First-principles data

omega-elemental tantalum (P6/mmm) by r2SCAN → average band velocity magnitude at EF 4.864 10⁵ m/s
Zr2Cd (I4/mmm) by PBE (remark: doubtful) → average band velocity magnitude at EF 3.067 10⁵ m/s
delta-niobium(III) nitride by PBEsol → average band velocity magnitude at EF 9.002 10⁵ m/s, shear modulus (VRH average) 136.9 GPa, polycrystalline Young's modulus (Hill) 361.7 GPa, structural energy difference relative to the P63/mmc form 151.2 meV atom⁻¹, ν (Hill average) 0.321, isotropic aggregate VP 7.830 km/s [experiment: shear modulus = 165 GPa (Voigt average of elastic constants measured by neutron scattering), Young's modulus = 360 GPa (cubic, 298 K), Poisson's ratio = 0.26 (sound velocity); NbN (hexagonal epsilon-NbN, P63/mmc): longitudinal speed of sound = 8.77 km/s (ceramic, 300 K, ultrasonic interferometry)]
CaHoPd2 (Fm-3m), +1.5% isotropic strain within the (001) plane by PBE (remark: not the ground state) → average band velocity magnitude at EF 0.393 10⁵ m/s, near-EF spin polarization -95.34 %, highest spin magnetic moment among all atomic sites 3.592 μ_B
Ag2CoAl (P4/mmm), at 4 GPa by PBEsol → average band velocity magnitude at EF 3.153 10⁵ m/s
InGaNSb (P3m1), -3% (0001) biaxial strain, out-of-plane dimension fixed by PBEsol (remark: doubtful) → average band velocity magnitude at EF 4.699 10⁵ m/s, strain energy per atom 21.17 meV atom⁻¹
VMoN2 (P4/mmm), under 3 GPa by PBE (remark: doubtful) → average band velocity magnitude at EF 3.903 10⁵ m/s, highest spin magnetic moment among all atomic sites 0.496 μ_B
MoMnNi2 (P4/mmm) by r2SCAN (remark: not the ground state; doubtful) → average band velocity magnitude at EF 3.951 10⁵ m/s
LiRuZn2 (Fm-3m), on the lattice of ScRuZn2 by WC → average band velocity magnitude at EF 4.224 10⁵ m/s
AuInSe2 (P3m1) by SCAN (remark: doubtful) → average band velocity magnitude at EF 3.913 10⁵ m/s
ordered In0.75Ga0.25 (Cmmm), -1.5% isotropic strain within the (100) plane by PBEsol (remark: doubtful) → average band velocity magnitude at EF 11.56 10⁵ m/s, strain energy per atom 3.666 meV atom⁻¹
AgAl (R-3m), starting model isostructural with CuPt by LAK (remark: doubtful) → average band velocity magnitude at EF 9.736 10⁵ m/s
ZrVN2 (P-6m2) by LDA (VWN) (remark: doubtful) → average band velocity magnitude at EF 3.096 10⁵ m/s
MgGePSb (R3m) by r2SCAN (remark: doubtful) → average band velocity magnitude at EF 3.469 10⁵ m/s
FeCoPtNi (Pmmm), -0.75% [010] uniaxial strain by PBEsol (remark: doubtful) → average band velocity magnitude at EF 3.641 10⁵ m/s
TiIn (Pm-3m), using the HfIn cell parameters by AM05 (remark: doubtful) → average band velocity magnitude at EF 2.234 10⁵ m/s
TlAuNP (R3m), under 3 GPa by r²SCAN+D3(BJ) (remark: doubtful) → average band velocity magnitude at EF 5.509 10⁵ m/s
CsCl-type AuLi (Pm-3m) by revPBE (remark: doubtful) → average band velocity magnitude at EF 11.14 10⁵ m/s
ScPd3 (Pm-3m), using the LaPd3 cell parameters by PBE → average band velocity magnitude at EF 3.756 10⁵ m/s, directionally averaged bare plasma frequency 4.241 eV, mean ρ0 × λ over crystal directions 14.43 10⁻¹⁶ Ω m²
hafnium monosilicide (Fm-3m) by optB88-vdW (remark: doubtful) → average band velocity magnitude at EF 4.232 10⁵ m/s
manganese monotelluride (P63/mmc), +2.4% isotropic strain within the (0001) plane by LDA → average band velocity magnitude at EF 3.019 10⁵ m/s, highest spin magnetic moment among all atomic sites 4.238 μ_B, strain energy per atom 6.757 meV atom⁻¹, mean in-plane stress σ∥ (positive = tensile) 2.045 GPa [experiment: MnTe (P63/mmc): ordered moment = 4.62 μB (for Mn, at 2 K, by neutron diffraction, on a single crystal)]
B2 YZn (Pm-3m) by PBEsol (remark: doubtful) → average band velocity magnitude at EF 2.862 10⁵ m/s
CuTi (Cmcm), using the CuZr cell parameters by PBEsol (remark: doubtful) → average band velocity magnitude at EF 1.645 10⁵ m/s
In2Al (I4/mmm) by PBEsol (remark: doubtful) → average band velocity magnitude at EF 10.15 10⁵ m/s